DFT results

Calculations on a neutral Y vacancy defect (site 3 of 3) in monoclinic diyttrium triselenide (space group C2/m, No. 12) (30-atom cell) with HSE06 yield a calculated largest gap near EF of 1.135 eV, a calculated gap between the highest occupied and lowest unoccupied levels of 0.937 eV, a M_tot per cell of 1 μB and a maximum local spin moment of 0.540 μB.

Calculations on a Pt substitutional on Cu in stannite Cu2HgGeS4 (25% Pt) with HSE06 yield a calculated largest gap near EF of 0.248 eV and a calculated gap between the highest occupied and lowest unoccupied levels of 0.000 eV. As measured, undoped Cu2HgGeS4 (high-temperature orthorhombic, Pmn21) has a band gap of 1.6 eV.

Calculations on orthorhombic VAl4O7 (space group Cmcm, No. 63) with HISS yield a calculated largest gap near EF of 3.580 eV, a calculated gap between the highest occupied and lowest unoccupied levels of 3.580 eV and a maximum local spin moment of 2.455 μB.

Calculations on a neutral Cs vacancy defect in tetragonal CsLiMgS2 (space group I-4m2, No. 119) (25-atom cell) with HSE06 yield a calculated largest gap near EF of 4.187 eV, a calculated gap between the highest occupied and lowest unoccupied levels of 0.165 eV, a M_tot per cell of 1 μB and a maximum local spin moment of 0.163 μB.

Calculations on cubic Ba3GeO5 (space group P-43m, No. 215) with DD-r2SCANH yield a calculated largest gap near EF of 5.097 eV and a calculated gap between the highest occupied and lowest unoccupied levels of 5.097 eV.

With PBEsol, we obtain for rhombohedral NiHgF6 (space group R-3, No. 148) a calculated largest gap near EF of 1.139 eV and a calculated gap between the highest occupied and lowest unoccupied levels of 1.139 eV.

Calculations on Zn substituting for Au in La3Au3Sb4 (space group I-43d) (1 in 12) with r2SCAN yield a calculated largest gap near EF of 0.598 eV and a calculated gap between the highest occupied and lowest unoccupied levels of 0.000 eV. As measured, undoped La3Au3Sb4 (I-43d) has a band gap of 0.15 eV (polycrystal, optical reflectivity).

Calculations on a Mg substitutional on Ga (site 1 of 4) in orthorhombic Ga6P2As3Sb (space group Pmm2, No. 25) (1 in 12) with HSE06 yield a calculated largest gap near EF of 0.677 eV and a calculated gap between the highest occupied and lowest unoccupied levels of 0.000 eV.